First-principles data

With DFT-r2SCAN, we obtain for a nanosheet of Se₆TiZr₂ (remark: doubtful: the cell and its end members may not have kept one structure) an energy of mixing from TiSe2 and ZrSe2 as such sheets of 16.13 meV/atom.
As measured, FeB (Pnma) has a work function of 3.6 eV. With DFT-PBE, we obtain for a (001) slab of FeB (iron monoboride) in Pnma (7.9 Å thick film) a work function of 4.75 eV.
Calculations on the Mo₂Ta(110) surface in Fmmm (3.9 Å thick film) with AM05 yield a work function of 3.69 eV.
With TPSS, we obtain for Se₃TeZn₄ in P4̄3m an energy of formation of -0.59 eV per atom.
Calculations on Ga2AlNP2 in Imm2 with PET-OMat-S (machine-learned potential) yield a lowest optical phonon at the zone centre (negative if imaginary) of 94.66 cm⁻¹.
With PBE+D3(BJ), we obtain for a Sb-for-Se substitution (site 1 of 3) in Ga₄SSe₃ in P3m1 (biaxial ε∥ = +2% on (0001), doping level 1/12) a lattice constant a of 3.812 Å, a lattice constant c of 15.51 Å, a mean distance from the doped site to its 3 nearest neighbours of 2.604 Å and a change in volume per atom of -0.237 %.
Calculations on the AsBiNi₂(112̄0) surface in P6̄m2 (7.6 Å thick film) with DFT-PBEsol yield a mean distance to the nearest neighbour of 2.413 Å, a distance between the film's outermost nuclei of 6.215 Å and a shortest distance between two atoms of 2.320 Å.
Calculations on the HfN₃NbZr(112̄0) surface in P3m1 (8.0 Å thick film) with DFT-r2SCAN yield a density of states within about 0.2 eV of the Fermi level of 0.463 states/eV per atom.
With PW91, we obtain for the AuBi₂(111) surface in Fm3̄m (4.1 Å thick film) a density of states within about 0.2 eV of the Fermi level of 0.626 states/eV per atom.
Experiment gives K2GeF6 (P-3m1) a formation enthalpy of -2603 kJ/mol (at 298 K, by solution calorimetry). With DFT-PBEsol, we obtain for K2GeF6 in P-3m1 an energy of formation of -2.78 eV per atom.
Calculations on In3AlGa2As3Sb3 in P31m with DFT-PBEsol yield a density of 5.341 g/cm³, a mean distance to the nearest neighbour of 2.609 Å, a lattice constant a of 7.436 Å, a lattice constant c of 7.146 Å, a mean distance from Ga to its 4 nearest neighbours of 2.594 Å and a mean distance from Al to its 4 nearest neighbours of 2.595 Å.
Calculations on Bi₃Ga₂In in I4̄m2 with PET-OMat-S (machine-learned potential) yield a shear modulus (Hill average) of 15.34 GPa, a Young's modulus (Hill average) of 39.91 GPa, an elastic constant C11 of 57.41 GPa, an elastic constant C12 of 16.21 GPa, an elastic constant C13 of 26.92 GPa and an elastic constant C33 of 45.80 GPa.
Calculations on a nanosheet of BP (boron phosphide) in P6₃/mmc (number of layers: 3) with rev-vdW-DF2 yield an ionization potential of 5.33 eV.
In experiments on Y (P63/mmc), the work function is 3.1 eV (photoelectric measurement). With DFT-PBEsol, we obtain for the hexagonal close-packed yttrium(101̄1) surface (13.6 Å thick film) a work function of 3.20 eV.
With MACE-MPA-0 (machine-learned potential), we obtain for the Be₃O₄Zn(010) surface in Amm2 (10.2 Å thick film) a surface energy of 3.07 J/m².
With DFT-r2SCAN, we obtain for a film with its surfaces parallel to the (010) planes of In₂Pd (thickness ≈ 7 Å, indexed as {100} in the underlying tetragonal cell) (remark: doubtful) a density of states within about 0.2 eV of the Fermi level of 0.321 states/eV per atom.
Calculations on CoNi₂PtSi₄ in Pm with DFT-r2SCAN yield a lattice constant a of 5.180 Å, a lattice constant b of 3.368 Å, a lattice constant c of 5.785 Å and a β of the conventional cell of 90.12 °.
With optB88-vdW, we obtain for neutral Zr on the Hf site in HfSe₂Te₂Zr in P3̄m1 (24 atoms per supercell, pure elements as reference) (remark: doubtful: it includes the strain energy of another functional's geometry) a defect formation energy of -0.13 eV.
Calculations on Al₂As₂GaP in I4̄m2 with DFT-PBE yield a mean electronic relative permittivity of 10.21 and a long-wavelength refractive index (mean over directions) of 3.195.
With DFT-PBE, we obtain for the Si₄TaTi(110) surface in F222 (6.3 Å thick film) a density of states within about 0.2 eV of the Fermi level of 0.660 states/eV per atom.
Experimentally, Zr (P63/mmc) has a work function of 4.05 eV (thermionic). With DFT-PBE, we obtain for the (10-10) surface of α-Zr in P63/mmc (11.0 Å film) a work function of 3.78 eV.
With SevenNet-l3i5+D3(BJ) (machine-learned potential), we obtain for a neutral Ga vacancy (next to 4 As) in Al₂As₃Ga₂Sb in R3m (32 atoms per supercell, pure elements as reference) a defect formation energy of 2.07 eV.
With DFT-PBE, we obtain for the (100) surface of tetragonal WSi2 in I4/mmm (8.1 Å film) a density of states within about 0.2 eV of the Fermi level of 0.582 states/eV per atom.
Calculations on an In-for-Mn substitution in a sheet of Cl₄MnNi (25% In substitution) with DFT-PBE yield an ionization potential of 5.13 eV.